PBEsol gives ZrRuZn (P-62m) a C33 of 193.3 GPa, a C44 of 58.91 GPa, a Poisson's ratio (Hill) of 0.361, a polycrystalline longitudinal sound velocity of 5.102 km s⁻¹, a transverse sound velocity vt of the polycrystalline aggregate of 2.381 km s⁻¹ and a Debye temperature ΘD from the average sound velocity of 315.4 K.
r2SCAN gives Sr2Cu (I4/mmm) an E_form of 0.1 eV atom⁻¹.
r2SCAN predicts that Ca2AgAu (Amm2) has a mean atomic volume of 26 Å³ per atom.
PBEsol predicts that CuAl2-type Ta2Ni (I4/mcm) has a lowest ω_opt(Γ) (< 0 if imaginary) of 76.52 cm⁻¹.
LAK gives Ti3VCN3 (Pmm2) a DOS near EF (about ±0.2 eV) of 0.424 states/eV per atom.
MACE-MPA-0 (machine-learned potential) predicts that AgInSTe (I212121) has a mean atomic volume of 30 Å³ per atom.
r2SCAN predicts that RbAgCaH4 (I4mm) (on the lattice of RbKCaH4) has a theoretical direct gap Eg,dir of 2.460 eV.
rVV10 predicts that Tl2Pb2S3 (C2/m) has a mean atomic volume of 29 Å³ per atom.
Experimentally, unstrained NbS2 (3-layer polytype, R3m) has a highest zone-centre phonon of 450 cm⁻¹ (Raman spectroscopy). GFN1-xTB (tight binding) predicts that 3R-niobium(IV) sulfide (+1% equibiaxial strain in (0001)) (remark: doubtful: it relaxed to a cell whose proportions differ from the given one's by over 8%; without LO-TO splitting) has a highest phonon wavenumber at q = 0 (without LO–TO splitting) of 330 cm⁻¹.
PBEsol+D3 predicts that chalcopyrite CuBS2 has a mean atomic volume of 14 Å³ per atom.
PET-OMat-S (machine-learned potential) gives Co3TlAl2 (P4/mmm) a lowest ω_opt(Γ) (< 0 if imaginary) of 75.56 cm⁻¹.
MACE-MPA-0 (machine-learned potential) gives Ag2Sb (Fm-3m) an E_form of 0.1 eV atom⁻¹.
r2SCAN predicts that ZrGa7 (Fm-3m) has a theoretical VBM–CBM gap of 0.0 eV.
As measured, CuO (tenorite, C2/c) has a density of 6.4 g/cm³. r2SCAN gives copper monoxide (CuO) (R3m) a calculated density of 5.948 g cm⁻³, a nearest-neighbor distance averaged over all atoms of 1.914 angstrom, an a-axis length of 3.114 angstrom, a c-axis lattice parameter of 23.80 angstrom and a mean distance d_avg of the 4 nearest atoms from the Cu site of 1.934 angstrom.
PET-MAD-S 1.6 (machine-learned potential) gives Cd4HgTe5 (Imm2) (remark: without LO-TO splitting) a highest phonon wavenumber at q = 0 (without LO–TO splitting) of 148 cm⁻¹.
SevenNet-l3i5 (machine-learned potential) gives In2GaAl3N6 (P31m) a compression modulus of 161 GPa.
LDA gives CdAl4P4Te (R3m) (+2% axial strain along [11-20] at fixed cross-section) (remark: doubtful: the gap is so narrow that the bands may be crossed or inverted) a theoretical direct gap Eg,dir of 0.679 eV.
SevenNet-l3i5+D3(BJ) (machine-learned potential) gives Al3B3As4Sb2 (P3m1) a C44 of 27.41 GPa, a Poisson's ratio (Hill) of 0.307, a Vickers hardness (empirical model) of 4.932 GPa, a polycrystalline longitudinal sound velocity of 4.975 km s⁻¹, a transverse sound velocity vt of the polycrystalline aggregate of 2.623 km s⁻¹ and a Debye temperature ΘD from the average sound velocity of 326.4 K.
LDA gives Hf2CrMn3 (R-3m) (+1.5% uniaxial strain along [1-100]) (remark: doubtful) a total magnetic moment per atom of 0.4 μB/atom.
LDA predicts that Mg3S2Se (Immm) has a mean atomic volume of 18 Å³ per atom.
LDA predicts that Tl2PtBr5Cl (I4mm) has a mean atomic volume of 27 Å³ per atom.
PET-OMat-S (machine-learned potential) predicts that A15 V3Ir (applied [001]–[110] shear of +2.25%) has a strain energy of 2.070 meV/atom and a shearing stress (τ) of 2.186 GPa.
r2SCAN predicts that Sr2CaSbBrCl2 (P4/mmm) has a calculated density of 3.330 g cm⁻³, a nearest-neighbor distance averaged over all atoms of 3.031 angstrom, an a-axis length of 6.362 angstrom, a c-axis lattice parameter of 6.012 angstrom, an avg. distance from Br to its 4 NNs of 3.181 angstrom and an avg. distance from Cl to its 4 NNs of 3.093 angstrom.
HSE06 predicts that Lu2Mn3NiSi4 (C222) (remark: doubtful) has a lowest ω_opt(Γ) (< 0 if imaginary) of 91.53 cm⁻¹.